- barium metatantalate (P6<sub>3</sub>/mcm, #193): DD-r2SCANH with spin-orbit coupling computed band gap E<sub>g</sub> 7.13 eV; vs lab value: BaTa2O6 (orthorhombic): band gap = 4.1 eV
- BiNbO4 (Cc): G0W0 with spin-orbit coupling computed band gap E<sub>g</sub> 4.16 eV; vs lab value: BiNbO4 (phase not stated): band gap = 2.6 eV
- zinc metagermanate (C2/c, #15): HSE computed band gap E<sub>g</sub> 3.87 eV
- H4 In1 N1 S1 Se1 (P2<sub>1</sub>2<sub>1</sub>2<sub>1</sub>, #19): r2SCAN+rVV10 computed band gap E<sub>g</sub> 2.37 eV
- hafnium nickel tin (P4<sub>2</sub>/mmc, #131): r²SCAN computed band gap E<sub>g</sub> 0.00 eV; vs lab value: HfNiSn (F-43m): band gap = 0.49 eV (roughly, above 200 K, from the activation of conduction, on a single crystal)
- Os1 Si2 Sr1 (Cmcm, #63): r²SCAN computed band gap E<sub>g</sub> 0.00 eV
- Al1 Ga3 Sb4 (P-43m, #215): HSE06 with spin-orbit coupling computed band gap E<sub>g</sub> 0.82 eV
- Hf2 Ir2 Rh5 Sb7 Ta4 (C2, #5): r²SCAN computed band gap E<sub>g</sub> 1.11 eV
- Br6 Lu3 Tb1 (C2/m, #12): HSE (remark: 4f levels left out) computed band gap E<sub>g</sub> 1.11 eV
- Mg2 N3 Ta1 (C2/c, #15): DD-r2SCANH with spin-orbit coupling computed band gap E<sub>g</sub> 1.75 eV
- Li1 Mg1 O6 Sb1 Ti1 (R3, #146): HSE computed band gap E<sub>g</sub> 4.94 eV
- Ge5O(AsO4)6 (R-3): HSE computed band gap E<sub>g</sub> 4.87 eV
- Cs2 O3 Sn2 (R-3m, #166): HSE computed band gap E<sub>g</sub> 1.71 eV
- Ca2 Hf1 O4 (Pbca, #61): HSE computed band gap E<sub>g</sub> 6.08 eV
- alpha-aluminium arsenate: r2SCAN+rVV10 computed band gap E<sub>g</sub> 5.00 eV
- Ca1 Mg1 O6 Pb2 (Pmn2<sub>1</sub>, #31): HSE computed band gap E<sub>g</sub> 1.70 eV
- CsVO3 (Pbcm): evGW0 computed band gap E<sub>g</sub> 6.27 eV; vs lab value: optical gap = 3.37 eV (powder, indirect, Tauc plot)
- Al6 Ga6 O19 Sr1 (P6<sub>3</sub>mc, #186): HSE computed band gap E<sub>g</sub> 4.92 eV
- Cs1 Mg1 Sb1 (P4/nmm, #129): HSE computed band gap E<sub>g</sub> 1.35 eV
- Cr1 Nb2 O10 Si1 (P-4, #81): HSE computed band gap E<sub>g</sub> 2.06 eV
- Bi6MoO9Cl6 (Pc): HSE computed band gap E<sub>g</sub> 2.72 eV
- Ba6 O7 Sr1 (R-3, #148): HSE computed band gap E<sub>g</sub> 3.50 eV
- Fe1 Mn1 Si1 Ta1 (F-43m, #216): HSE computed band gap E<sub>g</sub> 1.28 eV
- As1 Cd1 Rb1 (P6<sub>3</sub>/mmc, #194): HSE computed band gap E<sub>g</sub> 0.41 eV
- Fe1 Ga3 Mn4 (P4/mmm, #123): r²SCAN computed band gap E<sub>g</sub> 0.00 eV
- Ca2 O1 Se1 (Pmmm, #47): HSE computed band gap E<sub>g</sub> 2.64 eV
- Ge8 O24 Sn1 Zn7 (Pm, #6): r2SCANh computed band gap E<sub>g</sub> 1.15 eV
- As16 Ca7 Mn16 Si1 (Cm, #8): r²SCAN computed band gap E<sub>g</sub> 0.22 eV
- Po1 Te5 Y4 (Fdd2, #43): HSE computed band gap E<sub>g</sub> 1.08 eV
- Hg2AlBr2Cl3 (P21): HSE computed band gap E<sub>g</sub> 3.44 eV
- As4 Co1 Mn4 (I4/m, #87): r²SCAN computed band gap E<sub>g</sub> 0.00 eV
- Fe3 O8 Sr2 Y1 (P4/mmm, #123): r2SCAN+U computed band gap E<sub>g</sub> 1.55 eV